Computed values

With DFT (LDA), we obtain for an antimony dopant on an aluminum site (SbAl) (4-fold site) in sillimanite (Al₂SiO₅) [Pnma, #62] (1 in 8) a theoretical largest energy gap near the Fermi level of 2.780 eV and a theoretical HOMO-LUMO gap of 2.780 eV. As measured, undoped Al2SiO5 (Pnma) has a band gap of 9.1 eV (single crystal, XPS valence edge plus core-level electron energy loss onset).

Calculations on an indium dopant on a tin site (InSn) in ZrSnS₄ [Pmn2₁, #31] (1 in 4) with r2SCAN+rVV10 yield a unit-cell edge length a of 3.655 angstrom, a unit-cell parameter b of 6.474 angstrom, a c lattice constant of 11.69 angstrom, a mean dopant–neighbour distance over the 6 closest atoms of 2.623 angstrom and a per-atom volume change ΔV/V_0 of -0.856 %.

With DFT-PBEsol, we obtain for In₃Ga₂AsSb₄(0 1 0) surface [Cm, #8] (8.9 Å film) an IP of 4.64 eV.

Calculations on a tungsten dopant on a tantalum site (W_Ta) (site 1 of 3) in Ta₆VC₇ [R3̄m, #166] (16.7% W) with OFR2 yield a near-Fermi-level density of states (DOS, window half-width ≈ 0.4 eV) of 0.383 states/eV per atom.